Simulation summary

[PBEsol] CoFe2Pd3 (space group P4/mmm, #123), (110) surface plane, 5.6 Å film: magnetization M = 1.57 μB per atom
[PBEsol] ordered Hg0.6Zn0.4Te (space group I-4m2, #119), (100) surface plane, 8.9 Å film: VBM depth below vacuum = 4.93 eV
[HSE03] MgPt2Sc3 (space group Pmc21, #26), neutral Pt-on-Mg antisite defect, 24-atom cell: N(E) within ~0.4 eV of EF = 0.655 states/eV per atom
[optB88-vdW] α-cristobalite O2Si, (001) surface plane, 5.3 Å film: calculated minimum direct band gap = 3.898 eV; vs measured: bulk O2Si (P42/mnm): optical gap = 8.75 eV (single crystal, 290 K, optical absorption threshold)
[PBEsol] Al5NiRh2Ru2, film with its surfaces parallel to the (110) planes, about 8 Å thick: N(E) within ~0.2 eV of EF = 0.535 states/eV per atom
[TM] Co3Fe2Ni4 (space group C2/m, #12) (remark: doubtful: it includes the strain energy of another functional's geometry): ΔHf = -0.02 eV per atom
[B3PW91] Ga3N2As (space group P63mc), neutral Ga vacancy (next to 3 N), 48-atom cell: calculated HOMO-LUMO gap = 0.000 eV
[HSE06] In3Rh2 (space group P-3m1, #164): calculated E_gap = 0.00 eV
[SCAN+rVV10] GeS2 (space group I-42d, #122), Nb replacing Ge, 1 in 10: calculated largest energy gap near the Fermi level = 1.214 eV, calculated HOMO-LUMO gap = 0.938 eV; vs measured: undoped GeS2 (phase not stated): band gap = 3.4 eV
[r2SCAN] NY3Zn (space group Cmcm, #63), (100) surface plane, 5.3 Å film: N(E) within ~0.4 eV of EF = 0.856 states/eV per atom
[SG4] MgRh3V2 (space group P4/mmm, #123) (remark: doubtful: it includes the strain energy of another functional's geometry): ΔHf = -0.39 eV per atom
[LDA] Al6BaRh (space group P4/mmm, #123), neutral Al-on-Rh antisite defect, 32-atom cell, from the pure elements (remark: doubtful: it includes the strain energy of another functional's geometry): E_f = 1.96 eV
[r2SCAN] NbCrPt6 (space group P4/mmm): a-axis length = 3.945 angstrom, length of lattice vector c = 7.871 angstrom
[r2SCAN] NiPt3Si4Ta4 (space group P-43m, #215): crystallographic density Dx = 12.02 g cm⁻³, mean distance to the closest neighbouring atom = 2.470 angstrom, a-axis length = 5.892 angstrom, average distance between Pt and its 8 nearest neighbours = 2.594 angstrom, average distance between Ni and its 8 nearest neighbours = 2.430 angstrom
[r2SCAN] LaNb2Al4 (space group I4/mmm), (100) surface, 10.5 Å film: N(E) within ~0.2 eV of EF = 0.663 states/eV per atom
[HSE06] ZrAuIn (space group P63mc): N(E) within ~0.2 eV of EF = 0.222 states/eV per atom